Pb2BaF6 (Immm) / AM05 / theoretical bandgap 4.53 eV
LiRbCsSb (P21/m) / HSE06 / theoretical bandgap 1.49 eV
hexagonal WN (P-6m2), biaxially strained by +2% in the (10-10) plane / r²SCAN / theoretical bandgap 0.00 eV
WSr2O5 (C2/c) / SOGGA / theoretical bandgap 2.39 eV; vs measured: WSr2O5 (Pna21): band gap 4.0 eV (powder, UV-vis diffuse reflectance)
wurtzite MgO (P63mc) / RS-DDH / theoretical bandgap 6.61 eV; vs measured: MgO (rock-salt, Fm-3m): band gap 8.0 eV (approximate value)
InTlRb2Te2 (Pm) / LDA / theoretical bandgap 1.09 eV
D03 GaFe3 (Fm-3m), under 4 GPa / HSE06 / theoretical bandgap 0.00 eV
RhZnScO4 (Imma) / HSE06 / theoretical bandgap 2.65 eV
Li6SbAs (P4/mmm) / PBEsol / theoretical bandgap 0.82 eV
BaLi2S2 (I4/mmm) / PBEsol / theoretical bandgap 1.81 eV
SnYCsCl6 (P312), -2.25% biaxial strain in (0001), no Poisson relaxation / HSE06 / theoretical bandgap 4.85 eV
CuZnPt2Ba4Sb4 (Imm2), [001] axis strained uniaxially by -3% / PBEsol / theoretical bandgap 0.00 eV
Mg4ZnCd3Hg4 (P-43m), on the lattice of Mg4ZnCd3In4 / HSEsol / theoretical bandgap 0.00 eV
cubic TaKO3, +3.6% shear, axes [001] and [110] / HSE06 / theoretical bandgap 3.49 eV; vs measured: TaKO3 (Pm-3m): band gap 3.6 eV (n-type)
double perovskite CaHe2ZrF6 / DD-RSH-CAM / theoretical bandgap 14.40 eV
CuKC2 (P4/mmm) / r²SCAN / theoretical bandgap 1.83 eV
Sc2Si (P-62m) / HSE06 / theoretical bandgap 0.00 eV
SnMn2Se4 (P2/m) / PBEsol+DMFT / theoretical bandgap 0.00 eV
o-HfO2 (Pca21) / CAM-B3LYP / theoretical bandgap 9.27 eV; vs measured: HfO2 (phase not stated): band gap 5.65 eV (indirect)
AlRuSr2O6 (Fm-3m), biaxially strained by +0.5% in the (001) plane / HSE12s (remark: not the ground state) / theoretical bandgap 2.35 eV
h-BN (P63/mmc), +1% uniaxial strain along [11-20], other dimensions held / HSE06 / theoretical bandgap 5.44 eV; vs measured: unstrained BN (hexagonal, P63/mmc): band gap 6.4 eV (approximate)
AlGeP (P3m1) / HSE06 / theoretical bandgap 1.29 eV
MgGeN2 (I-42d) / DD-PBE0 / theoretical bandgap 4.21 eV; vs measured: MgGeN2 (Pna21): band gap 4.28 eV (film, optical transmittance)
IrCu7 (Fm-3m) / HSE06 / theoretical bandgap 0.00 eV